When a substitutional Cr impurity at the In site (CrIn) in delafossite AgInO2 in R-3m, No. 166 (1 in 7) is calculated with SCAN0, the calculated widest gap near the Fermi level is 2.800 eV, the calculated gap between filled and empty levels is 2.800 eV, the net spin moment of the cell is 3 μB and the largest spin moment on one atom is 2.914 μB. When undoped AgInO2 (3-layer polytype, R-3m) is measured, the band gap is 2.05 eV (powder, diffuse reflectance).

When a substitutional Se impurity at the P site (SeP) in GaBP2 in P-4m2, No. 115 (1 in 16) is calculated with PET-OMat-S (machine-learned potential), the substitution energy is 0.79 eV.

We ran r2SCAN+SOC on LiCdTi2Al2Ga2 in Fmm2, No. 42 and found that its calculated band gap is 0.00 eV.

We ran DFT (LDA) on C substituting for N (next to 2 Al, 3 In and 1 Sc) in ScIn2AlN4 in P2/m (1 in 16) and found that its calculated gap between filled and empty levels is 0.000 eV.

We ran MACE-MPA-0 (machine-learned potential) on BaIn2Ir4Sn4 in I-42m, No. 121 and found that its volume is 22.6 Å³/atom.

We ran AM05 on a substitutional Mn impurity at the Si site (MnSi) in ZnSiO3 in Ibam, No. 72 (1 in 8) (remark: doubtful: it includes the strain energy of another functional's geometry) and found that its substitution energy is 4.19 eV.

When ZrW2MoSe3S5 in Pm, No. 6 is calculated with HSE06+D3(BJ), the calculated band gap is 0.00 eV.

We ran r2SCAN+D3(BJ) on a (110) slab of BiO2 in C2/c, No. 15 (5.9 Å film) and found that its surface energy is 1.23 J/m2.